{"formula": "La₂Al₂I", "sg": "P6₃/mmc", "case": "point defect S_I, 12.5% S", "xc": "revPBE+D3(BJ)", "N(E) within ~0.4 eV of EF [states/eV per atom]": 0.486}
{"formula": "AgIn", "sg": "P-6m2", "case": "(11-20) surface, 6.5 Å film", "xc": "GGA-PBE", "surface energy σ [J/m²]": 0.4}
{"formula": "CrNb₂CN₂ (0 1 0)", "sg": "Imm2", "case": "4.3 Å film", "xc": "SevenNet-0 (machine-learned potential)", "surface energy σ [J/m²]": 0.8}
{"formula": "Zr₂Hf₄C₅N", "sg": "C2", "xc": "MACE-MPA-0 (machine-learned potential)", "volume per atom [Å^3/atom]": 13}
{"formula": "ordered Sn₁.₅GeSi₀.₅N₄", "sg": "Pm", "case": "point defect C_N (site 8 of 8), 12.5% C", "xc": "mBJ", "total spin magnetic moment of the cell [Bohr magnetons]": 1, "largest local spin magnetic moment μ_spin [Bohr magnetons]": 0.401}
{"formula": "Pb₃ZrHfSnO₉", "sg": "Pm", "xc": "r²SCAN", "electron effective mass [mₑ]": 0.38}
{"formula": "K2NiF4-type potassium tetrafluoromanganate(II)", "case": "point defect v_Mn⁰, 28-atom cell", "xc": "WC", "remark": "doubtful: the moment doesn't fit the electron count, so bands are partly filled on this k-mesh", "total spin magnetic moment of the cell [Bohr magnetons]": 3.705, "largest local spin magnetic moment μ_spin [Bohr magnetons]": 4.163}
{"formula": "BaAl2Si2O8", "sg": "P-3", "experiment": "a = 5.25, c = 7.84 Å (X-ray diffraction)", "xc": "GGA-PBEsol", "lattice parameter a [Å]": 5.301, "cell length c [Å]": 7.846}
{"formula": "ordered Ta₁.₅Nb₁.₅CN₂", "sg": "Cm", "xc": "GGA-PBEsol", "lattice parameter a [Å]": 12.09, "unit-cell parameter b [Å]": 2.997, "cell length c [Å]": 7.517}
{"formula": "β-HgS", "sg": "F-43m", "case": "(110) surface, 16.6 Å film", "experiment": "HgS (phase not stated): ionisation energy = 5.9 eV (photoelectric threshold)", "xc": "r²SCAN", "ionization potential [eV]": 5.7}
{"formula": "WCu (1 1 0)", "sg": "P4/mmm", "case": "7.5 Å film", "xc": "GGA-PBEsol", "remark": "doubtful: it includes the strain energy of another functional's geometry", "surface energy σ [J/m²]": 2.8}
{"formula": "Cs2O", "sg": "Pnnm", "case": "(001) surface, 8.4 Å film", "experiment": "bulk Cs2O (R-3m): band gap = 2.0 eV (approximate)", "xc": "HSEsol", "calculated band-gap energy [eV]": 1.0}
{"formula": "MnBi2S2Te2", "sg": "R3m", "xc": "DFT-LDA", "calculated band-gap energy [eV]": 0.0}
{"formula": "Sc3InN4", "sg": "Pm-3m", "case": "neutral In-on-Sc antisite, 32-atom cell, from the pure elements", "xc": "r²SCAN", "defect formation enthalpy ΔHf [eV]": 4.6}
{"formula": "ReSTe", "sg": "P63mc", "case": "sheet, 1 layer", "xc": "PBE+D3(BJ)", "formation energy [eV/atom]": 0.0}
{"formula": "NbWSSe₃", "sg": "P3m1", "case": "point defect P_S, 1 in 4", "xc": "GGA-PBE", "N(E) within ~0.4 eV of EF [states/eV per atom]": 0.469}